DFT results

Ba2CN2BrCl [Cm]
functional: DFT (r2SCAN)
Br–neighbour distance averaged over the 14 closest atoms: 3.666 Å
Cl–neighbour distance averaged over the 14 closest atoms: 3.655 Å

Ag2CdZn3AlGaS8 [P1]
functional: DFT-PBEsol
static dielectric constant ε_0: 9.1

V2MoAu [P4/mmm]
functional: AM05
V/N: 14.5 A^3/atom

MgNiP [P4/nmm]
functional: DFT-PBEsol
incompressibility: 114 GPa

VPt [P4/mmm]
functional: DFT (r2SCAN)
formation energy from the elements: -0.62 eV per atom

Ca2AlF8 [C2/m], +3% shear strain between [100] and [010]
functional: DFT-PBEsol
N(E) within ~0.4 eV of E_F: 1.067 states/eV per atom
strain energy per atom: 0.565 meV/atom
shear stress: 0.478 GPa

CaAgAl4Ge2 [R-3m]
functional: DFT-PBEsol
remark: without LO-TO splitting
highest optical phonon frequency at Γ: 300 1/cm

ordered ScTe0.5Se0.5 [R3m]
functional: PBEsol+SOC
N(E) within ~0.2 eV of E_F: 0.286 states/eV per atom
mean carrier speed at the Fermi energy: 2.504 10⁵ m/s

Al2SbAs [P-4m2], 1 + 1 superlattice
functional: mBJ
average electron effective mass: 0.22 m0

GaB3As3P [P3m1]
functional: DFT-PBEsol
remark: without LO-TO splitting
highest optical phonon frequency at Γ: 710 1/cm

Ba2MnO3 [Immm], using the Sr2MnO3 cell parameters
functional: hybrid DFT (HSE06)
lowest Γ-point phonon frequency excluding acoustic modes (imaginary reported as negative): 106.6 1/cm

Au2CdSiTe4 [I-42m]
functional: HSE12s
V/N: 30.8 A^3/atom

Ga2Al2Te3S3 [Cm]
functional: hybrid DFT (HSE06)
calculated lowest direct bandgap: 1.734 eV

ScZrZn2 [P4/mmm]
functional: DFT-PBEsol
elastic stiffness coefficient c13: 86.72 GPa
elastic stiffness coefficient c33: 125.0 GPa
elastic stiffness coefficient c44: 74.42 GPa
ħω_p (directional average): 3.334 eV
unscreened plasma energy in the basal plane: 3.462 eV
Drude plasma energy ħω_p along the c axis: 3.062 eV

TiPdNiGa [F-43m]
functional: r2SCAN+rVV10
N(E) within ~0.2 eV of E_F: 0.781 states/eV per atom
mean carrier speed at the Fermi energy: 3.028 10⁵ m/s

BaPdSnSi2 [I4mm], +1.5% shear, axes [001] and [110]
functional: WC
N(E) within ~0.2 eV of E_F: 0.367 states/eV per atom

SrAg2Sn2 [I4/mmm]
functional: DFT (r2SCAN)
lattice constant a: 4.712 Å
lattice constant c: 11.56 Å
D_calc: 6.994 g/cc
average nearest-neighbor distance: 2.950 Å
measured: a = 4.67, c = 11.73 Å (single crystal, single-crystal X-ray diffraction)

TiV2C [Cmcm]
functional: SevenNet-l3i5 (machine-learned potential)
remark: doubtful: it relaxed to a cell whose proportions differ from the given one's by over 8%
incompressibility: 213 GPa

Ba4Ra2As3I3 [P-1]
functional: N12-SX
remark: doubtful: it includes the strain energy of another functional's geometry
mixing energy relative to Ra2AsI and Ba2AsI in the R-3m structure: 2.734 meV/atom

MoMn2Al [Fm-3m], biaxially strained by -4.5% in the (001) plane, cell otherwise fixed
functional: PBEsol+SOC
magnetization M: 0.26 μB per atom

Zn2SeTe [P3m1]
functional: MACE-MPA-0 (machine-learned potential)
formation energy from the elements: -0.58 eV per atom

Cd2Ge2BiAs3 [C2]
functional: hybrid DFT (HSE06)
V/N: 27.4 A^3/atom

RbBaHgBi [F-43m]
functional: DFT-PBEsol
V/N: 37.0 A^3/atom

Li2MgSnS4 [P2/m], on the lattice of Li2MgSnSe4
functional: hybrid DFT (HSE06)
calculated lowest direct bandgap: 1.840 eV